r2SCAN+U+rVV10 run on VO3H2 in No. 15 finished: compression modulus = 80 GPa
DFT (r2SCAN) run on InNi2Sc6(111) surface in No. 71, spin-unpolarized finished: work function Φ = 3.63 eV
DFT (r2SCAN) run on V3PN in No. 63 finished: V/N = 11.0 A^3/atom
r2SCAN+U+rVV10 run on Mn5O8 in No. 12 finished: compression modulus = 163 GPa
r2SCAN+rVV10 run on Li2SnF6 in P-31m finished: compression modulus = 71 GPa
DFT (r2SCAN) run on Ba3AlS4Cl in Pnma finished: V/N = 27.9 A^3/atom [experimental value: volume 27.31 Å³/atom (296 K, diffraction)]
r2SCAN+rVV10 run on Ga2BaTe4 in No. 97 finished: G = 17 GPa, tensile modulus = 41 GPa
DFT (r2SCAN) run on MnFeO5P in No. 62 finished: maximum altermagnetic splitting ΔE_max = 0.03 eV, average altermagnetic spin splitting = 0.005 eV, energy gain of the most stable altermagnetic configuration over the lowest non-altermagnetic one = 4.9 meV per magnetic atom
r2SCAN+U run on Mn2FeSbO6 in R3 finished: calculated lowest direct bandgap = 1.76 eV
DFT (r2SCAN) run on TiFeSi in P-62m, (140) surface finished: γ_surf = 2.37 J m-2
DFT (r2SCAN) run on FeLi2KO3 in No. 63 finished: magnetic moment per atom = 0.00 Bohr magnetons per atom
DFT (r2SCAN) run on PtTc3Ti4(011) surface in No. 47 finished: γ_surf = 2.90 J m-2
DFT (r2SCAN) run on Ba2MnO3 in C2/c finished: E_form = -2.56 eV per atom
DFT (r2SCAN) run on MgRhGe2 in Cmcm finished: calculated E_gap = 0.00 eV
derived from DFT (r2SCAN) run on In4Sc2O9 in No. 165 finished: band gap of the r2SCAN starting point for G0W0 = 3.06 eV
DFT (r2SCAN) run on Cu3Ta(110) surface in No. 123 finished: γ_surf = 2.06 J m-2